DFT results

compound; space group; case; method; remark; result; observed
orthorhombic tridymite (SiO2); C2221, orthorhombic; (001) in-plane biaxial strain of +1%; HSE06; -; "lattice constant a 5.080 Å; lattice constant b 8.946 Å; lattice constant c 8.354 Å; density 2.102 g/cm³; mean distance to the nearest neighbour 1.606 Å; shortest distance from O to its first shell of neighbours 1.602 Å"; "SiO2 (C2221): a = 5.034, b = 8.755, c = 8.212 Å (diffraction, on the paper's own axes); unstrained SiO2 (α-tridymite, C2221): density = 2.26 g/cm³ (natural mineral)"
Al2InB2As5; Cm; -; r²SCAN; -; "mean distance from Al to its 4 nearest neighbours 2.441 Å; mean distance from In to its 4 nearest neighbours 2.589 Å"; -
orthorhombic Rb2Na2HfS4; C222, orthorhombic; -; HSE06; without LO-TO splitting; highest zone-center phonon frequency 377 cm⁻¹; -
trigonal Sc3In2GaN6; P3m1, trigonal; +3.38% shear deformation between [1-100] and [0001]; PBEsol; -; "energy relative to the unstrained cell 2.500 meV/atom; shear stress 1.676 GPa"; -
triclinic AgTeS; P1, triclinic; -; HSE06; -; calculated band gap 1.03 eV; -
trigonal Ce2N2Se; P-3m1, trigonal; (0001) in-plane biaxial strain of -2%; PET-OMat-S (machine-learned potential); without LO-TO splitting; highest zone-center phonon frequency 430 cm⁻¹; -
orthorhombic LiGaSeS; I212121, orthorhombic; (001) in-plane biaxial strain of +1.5%; r²SCAN; -; static dielectric constant 7.8; -
BeZnSeTe; Pmm2; -; PBEsol on HSE06 bands with spin–orbit coupling; -; "electron mobility at 300 K (mean over directions) 352.3 cm²/(V s); electron mobility at 300 K (along the stress) 336.6 cm²/(V s); electron mobility at 300 K (across the stress, on average) 360.1 cm²/(V s); hole mobility at 300 K (mean over directions) 198.5 cm²/(V s); hole mobility at 300 K (along the stress) 150.2 cm²/(V s); hole mobility at 300 K (across the stress, on average) 222.6 cm²/(V s)"; -
rhombohedral Al5N2P3; R3m, rhombohedral; -2.4% [11-20] uniaxial strain; PET-OMAD-S (machine-learned potential); -; lowest optical phonon at the zone centre (negative if imaginary) 64.99 cm⁻¹; -
rhombohedral Lu2CoNi3; R-3m, rhombohedral; -; HSE06; -; bulk modulus 94 GPa; -
trigonal GaAl2PBi2; P3m1, trigonal; -; PET-OMAD-S (machine-learned potential); -; lowest optical phonon at the zone centre (negative if imaginary) 30.33 cm⁻¹; -
trigonal Ga2AlAs3; P31m, trigonal; -; r²SCAN; -; formation energy -0.50 eV per atom; -
orthorhombic CO2; Pnma, orthorhombic; -; HSE06+D3; -; volume 15.4 Å³ per atom; CO2 (Pa-3): volume = 14.82 Å³/atom (150 K, diffraction)
hexagonal Sc2CAs; P63/mmc, hexagonal; -; BEEF-vdW; -; volume 16.4 Å³ per atom; -
cubic Pt7Au; Fm-3m, cubic; -; HSE06; -; calculated band gap 0.00 eV; -
tetragonal CaMgZn2Al; I-4m2, tetragonal; -; MACE-MPA-0 (machine-learned potential); without LO-TO splitting; highest zone-center phonon frequency 234 cm⁻¹; -
tetragonal SiS2; I-42d; +1.6% biaxial strain in the (001) plane, other dimensions held; PBEsol; without LO-TO splitting; highest zone-center phonon frequency 535 cm⁻¹; unstrained SiS2 (bulk chain structure of edge-sharing tetrahedra, Ibam): highest zone-centre phonon = 630 cm⁻¹ (Raman)
tetragonal BaPdRhGe2; I-4m2, tetragonal; at the lattice parameters of BaCoRhGe2; vdW-DF3-opt1; -; density of states within about 0.2 eV of the Fermi level 0.641 states/eV per atom; -
rhombohedral MgCd2ZnSe4; R3m, rhombohedral; -; r²SCAN; -; formation energy -0.94 eV per atom; -
tetragonal Sc2AgSi2; P4/mbm, tetragonal; -; MS0; -; volume 17.8 Å³ per atom; -
Mg2BeHgZn2TeS5; P1; -; r²SCAN; doubtful; hole mass (harmonic mean over directions) 0.859 m_e; -
rhombohedral BaCuZnIn; R3m, rhombohedral; -; PET-OMAD-S (machine-learned potential); without LO-TO splitting; highest zone-center phonon frequency 175 cm⁻¹; -
orthorhombic MgBe3Se3Te; Pmm2, orthorhombic; -; TPSS; -; formation energy -0.80 eV per atom; -
rhombohedral B2NP; R3m, rhombohedral; (10-10) in-plane biaxial strain of +4.5%; WC; -; volume 9.5 Å³ per atom; -
rhombohedral MgCd3SeTe3; R3m, rhombohedral; -; PBEsol; -; bulk modulus 42 GPa; -
Sn2OFBr; Cmme; -; PBEsol; -; "transverse speed of sound in a polycrystal 1.723 km/s; elastic Debye temperature 212.6 K"; -
monoclinic CdHg4Se4Te; Cm, monoclinic; -; MACE-MPA-0 (machine-learned potential); -; bulk modulus 38 GPa; -
tetragonal Li2LaAlO4; I-42m, tetragonal; -; LDA; without LO-TO splitting; highest zone-center phonon frequency 703 cm⁻¹; -
LaAlSi; I41md; -; PET-OMAD-S (machine-learned potential); -; bulk modulus 79 GPa; -
monoclinic Zn5Se3STe; Cm, monoclinic; +2% biaxial strain in (001), no Poisson relaxation; GW (G0W0@HSE06); -; calculated band gap 2.44 eV; -
rhombohedral Pt4SiP; R-3m, rhombohedral; -; PET-OMat-S (machine-learned potential); -; lowest optical phonon at the zone centre (negative if imaginary) 78.32 cm⁻¹; -
monoclinic Pb2HgO2Cl2; C2/m, monoclinic; -; MACE-MPA-0 (machine-learned potential); -; formation energy -1.12 eV per atom; -